compound; space group; system; functional; remark; result; observed
2H-CuAlO₂; -; -; r2SCAN, quasi-harmonic to first order; -; "mean linear thermal expansion coefficient at 300 K from r2SCAN 6.3 ×10⁻⁶ K⁻¹; mean linear CTE (300–1000 K, r2SCAN) 8.2 ×10⁻⁶ K⁻¹; thermodynamic Gruneisen parameter γ_th at T = 300 K from the r2SCAN meta-GGA 1.14; α_V B_T (300 K, r²SCAN) 3.34 MPa/K; r2SCAN a-axis CTE at 300 K 8.4 ×10⁻⁶ K⁻¹; axial thermal expansivity along b at T = 300 K from r²SCAN 8.4 ×10⁻⁶ K⁻¹"; CuAlO2 (delafossite, R-3m): linear thermal expansion coefficient = 11.2 10⁻⁶/K (along a, 298 to 1273 K), linear thermal expansion coefficient = 11 10⁻⁶/K (along a)
CaMg(TeO3)2; P21/c; temperature: 300; r²SCAN; -; "maximum directional lattice thermal conductivity at 300 K from the Boltzmann transport equation with r2SCAN 4.58 W/(m·K); isotope-pure κ_ph at T = 300 K, averaged over directions (BTE, r2SCAN) 4.01 W/(m·K); 4ph scattering rate Γ_4ph normalised by the total rate for heat-carrying modes at 300 K (BTE with r2SCAN force constants) 4.0 %; phonon mean free path at 50% cumulative lattice thermal conductivity at 300 K (BTE, r2SCAN) 28.9 nm; phononic thermal conductivity κ_ph parallel to the crystallographic a axis at 300 K from the BTE at the r2SCAN level 4.29 W/(m·K); lattice contribution to the thermal conductivity along b at 300 K (Boltzmann transport, r2SCAN meta-GGA) 3.65 W/(m·K)"; -
magnesium cadmium antimonide Mg₂CdSb₂; No. 137; temperature: 300; r2SCAN+rVV10; -; lattice thermal conductivity along [001] at 300 K obtained by solving the BTE with r2SCAN force constants 1.14 W/(m·K); -
TaNbFeOsSb2; Pmm2; (112) surface, no spin; r²SCAN; may be polar; specific surface energy 2.11 J m-2; -
PON; I41/a; -; r²SCAN; -; "elastic shear modulus 30 GPa; tensile modulus 49 GPa"; -
calcium platinum zinc phosphide Ca₂PtZn₂P₃; No. 194; -; r²SCAN; -; "elastic shear modulus 44 GPa; tensile modulus 113 GPa"; -
ruthenium titanium antimonide Ru₂TiSb; No. 139; (100) facet; r2SCAN+rVV10; -; work function φ 4.26 eV; -
protactinium germanide Pa₃Ge₂; No. 127; -; r²SCAN; -; total magnetic moment per atom 0.00 μB/atom; -
lithium palladium hydride LiPdH₂; No. 123; -; r²SCAN; -; bulk modulus B 83 GPa; -
magnesium tungsten oxide MgWO₄; No. 12; -; r²SCAN; -; calculated bandgap energy 4.79 eV; MgWO4 (wolframite, monoclinic, P2/c): band gap = 4.06 eV
NdBO3; Pnma; -; r2SCAN, quasi-harmonic to first order; -; "mean linear thermal expansion coefficient at 300 K from r2SCAN 11.7 ×10⁻⁶ K⁻¹; thermodynamic Gruneisen parameter γ_th at T = 300 K from the r2SCAN meta-GGA 1.76; α_V B_T (300 K, r²SCAN) 4.09 MPa/K; r2SCAN a-axis CTE at 300 K 18.4 ×10⁻⁶ K⁻¹; axial thermal expansivity along b at T = 300 K from r²SCAN 9.4 ×10⁻⁶ K⁻¹; axial thermal expansivity (1/c)(dc/dT) at 300 K from the r2SCAN meta-GGA 7.4 ×10⁻⁶ K⁻¹"; -
CuAlSi2P4; I-4; -; HSE; -; volume 18.5 A^3/atom; -
tin germanide Sn₃Ge; No. 115; (112) facet; r²SCAN; -; specific surface energy 0.74 J m-2; -
strontium tungsten oxide SrWO₄; No. 141; -; r²SCAN; -; volume 16.9 A^3/atom; -
BaPbLa₂Ga₂O₈; No. 4; -; r²SCAN; -; "elastic shear modulus 46 GPa; tensile modulus 119 GPa"; -
MgB2O4; I41/acd; -; HSE; -; calculated E_g (direct) 5.99 eV; -